formula & space group & case & functional & result & lab value \\
\hline
Ba3Ge2N2 & P2_1/m & - & r2SCAN meta-GGA & width of the photon-energy range with indefinite permittivity 0.62 eV; metric chroma (C*) 4; CIE 1976 lightness (L*) 65; a* (+ red, − green) -1; CIELAB b* 4; minimum plasma energy over polarizations 0.40 eV & - \\
Pd4AuBi & C2/m & - & DFT-LDA & total magnetic moment per atom 0.0 μB per atom & - \\
CeNi & Cmcm & - & r2SCAN, Reuss's bound at 300 K & r2SCAN Reuss-averaged bulk modulus at 300 K 55.9 GPa & bulk modulus 25 GPa (295 K, powder X-ray diffraction under pressure) \\
orthorhombic ZnSnN2 (120) surface & Pna2_1 & - & r2SCAN+rVV10 & E_surf 1.8 J/m2 & - \\
ScPdGe & P-62m & (20-21) surface & r2SCAN meta-GGA & E_surf 1.4 J/m2 & - \\
ordered GeTe0.5Se0.5 (001) surface & Pm & - & r2SCAN+rVV10 & E_surf 0.3 J/m2 & - \\
Zr2Pd3P3 & Pnma & - & r2SCAN meta-GGA & heat of formation -1.0 eV/atom & - \\
Ca2ZnN2 & I4/mmm & - & r2SCAN meta-GGA & heat of formation -0.9 eV/atom & formation enthalpy -379 kJ/mol (298 K, calorimetry) \\